DFT results

[CHGNet 0.3.0+D3(BJ) (machine-learned potential)] tetragonal SrZrO3, (001) plane strained biaxially by -2.4%: mean atomic volume = 14 Å³ per atom; vs experimental value: unstrained SrZrO3 (Pnma): volume 13.79 Å³/atom (diffraction)
[PBEsol] CoAu2CuSn4 (No. 10), uniaxial strain ∥ [001]: +0.75%: mean atomic volume = 20 Å³ per atom
[MACE-MPA-0 (machine-learned potential)] tetragonal KNbO3, (001) plane strained biaxially by +0.75%: mean atomic volume = 14 Å³ per atom; vs experimental value: unstrained KNbO3 (P4mm): volume 12.98 Å³/atom (diffraction)
[PET-OMat-S (machine-learned potential)] BaMg14Ga (Amm2), -1% biaxial strain in the (010) plane: mean atomic volume = 24 Å³ per atom
[GFN1-xTB (tight binding)] GaAlP2 (P-4m2), +3% uniaxial strain along [100]: mean atomic volume = 22 Å³ per atom
[PBEsol] HfZrN (Cmmm), -1% uniaxial strain along [010]: mean atomic volume = 15 Å³ per atom
[PBEsol] NbP (No. 109): mean atomic volume = 16 Å³ per atom
[PBE] Hf2PbSiO8 (I-4m2): mean atomic volume = 13 Å³ per atom
[PET-MAD-S 1.6 (machine-learned potential)] ScGeInTe4 (No. 119): mean atomic volume = 30 Å³ per atom
[Tersoff (force field)] SiGe (No. 51), (100) plane strained biaxially by -2.4%: mean atomic volume = 21 Å³ per atom
[PET-OMat-S (machine-learned potential)] ZrTi2PdSi4 (No. 6), (010) plane strained biaxially by +0.5%: mean atomic volume = 16 Å³ per atom
[PET-OMat-S+D3(BJ) (machine-learned potential)] Bi3SbTe6 (No. 6): mean atomic volume = 33 Å³ per atom
[r²SCAN] PdAuSn6Bi2 (P2): mean atomic volume = 26 Å³ per atom
[PBEsol] gamma′-Co4N, uniaxial strain ∥ [111]: +2.4%: mean atomic volume = 10 Å³ per atom
[PBE+D3(BJ)] MoVS2Se2 (P-6m2): mean atomic volume = 18 Å³ per atom
[PBE] fluorite-type CoSi2 (No. 225): mean atomic volume = 13 Å³ per atom; vs experimental value: volume 12.87 Å³/atom (diffraction)
[PBE] CaAl2Si2-type BaCd2As2: mean atomic volume = 29 Å³ per atom
[PET-MAD-S 1.6 (machine-learned potential)] AgInTe2 (No. 166): mean atomic volume = 27 Å³ per atom; vs experimental value: AgInTe2 (I-42d): volume 33.02 Å³/atom (diffraction)
[SevenNet-l3i5+D3(BJ) (machine-learned potential)] cubic SrHfO3 (Pm-3m): mean atomic volume = 14 Å³ per atom
[PET-OMat-S (machine-learned potential)] PbCdSe2 (No. 156): mean atomic volume = 35 Å³ per atom
[optB88-vdW] Ba2TiPbO6 (No. 225): mean atomic volume = 15 Å³ per atom
[vdW-DF-C09] CdHgSTe (No. 156), (0001) plane strained biaxially by -1%: mean atomic volume = 30 Å³ per atom
[WC] NbMoN2 (No. 164), at p = 15 GPa: mean atomic volume = 10 Å³ per atom
[PBEsol] cubic CaF2: mean atomic volume = 13 Å³ per atom; vs experimental value: volume 13.59 Å³/atom (diffraction)
[LDA] Al5P2As2Sb (No. 160): mean atomic volume = 23 Å³ per atom
[PBEsol] B33 ZrNi (Cmcm), -0.8% biaxial strain in the (001) plane: mean atomic volume = 16 Å³ per atom; vs experimental value: unstrained ZrNi (Cmcm): volume 16.65 Å³/atom (diffraction)
[LDA] InGaSe2 (No. 160): mean atomic volume = 26 Å³ per atom
[GFN1-xTB (tight binding)] 4H-SiC (No. 186), (0001) plane strained biaxially by +4.5%: mean atomic volume = 12 Å³ per atom; vs experimental value: unstrained SiC (24-layer polytype, R3m): volume 10.37 Å³/atom (diffraction)
[SevenNet-l3i5 (machine-learned potential)] Na2ZnMnO4 (No. 187): mean atomic volume = 13 Å³ per atom
[r²SCAN] InGaPAs (No. 160): mean atomic volume = 24 Å³ per atom
[PBEsol] K2LiAs (No. 194): mean atomic volume = 29 Å³ per atom
[PET-OMat-S (machine-learned potential)] Sc5Al2N7 (No. 166), (0001) plane strained biaxially by +1%: mean atomic volume = 11 Å³ per atom